DFT results

Within DD-r²SCANH with spin-orbit coupling, beta-GeS2 (P21/c) (on the r2SCAN+rVV10 structure) is found to have a calculated E_g^dir of 4.19 eV. Bi4GeTe7 (P-3m1) was studied in B3LYP (remark: it relaxed far from the starting structure), where its calculated E_g^dir equals 1.78 eV. Experiment gives Bi4GeTe7 (P-3m1) a band gap of 0.22 eV (0 K, intrinsic conductivity against temperature). pyrite-type zinc disulfide (on the r2SCAN structure) was studied in HISS, where its calculated E_g^dir equals 3.40 eV. Within HSE06 with spin-orbit coupling, orthorhombic thallium tetrathiophosphate (Tl3PS4) (No. 62) (on the r2SCAN+rVV10 structure) is found to have a calculated E_g^dir of 2.45 eV. Experimentally, it has a band gap of 2.2 eV (from P K emission and absorption edges, error 0.3 eV, X-ray emission and absorption).